Computed values

| Compound | Symmetry | Case | measured | Method | Result |
|---|---|---|---|---|---|
| ordered Mg0.4Hg0.6Se0.2Te0.8 | R3m | on the lattice of Mg2Hg3STe4 | - | HSE06 hybrid DFT | computed minimum direct energy gap 0.483 eV |
| anosovite-type N5Ta3 | - | - | - | DFT (PBEsol) | computed minimum direct energy gap 1.415 eV |
| Tl2Ga2S3Te | P3m1 | - | - | HSE06+D3(BJ) | computed minimum direct energy gap 0.659 eV; harmonic mean of the directional hole effective masses 0.220 mₑ |
| Al2C2Sr | P-3m1 | - | - | HSE06 hybrid DFT | computed minimum direct energy gap 2.154 eV |
| ordered SnSe0.75S0.25 | Cm | - | SnSe0.75S0.25 (alloy, Pnma): band gap = 0.99 eV (77 K) | HSE06 hybrid DFT | computed minimum direct energy gap 1.541 eV |
| BaMgO8S2 | R-3 | - | - | GW (G₀W₀@HSE06) | computed minimum direct energy gap 9.715 eV |
| HRbS | Cmcm | at 6 GPa | - | r2SCAN+D3(BJ)-ATM | computed minimum direct energy gap 3.488 eV |
| AgScSe2 | P3m1 | - | - | B3PW91 | computed minimum direct energy gap 2.777 eV |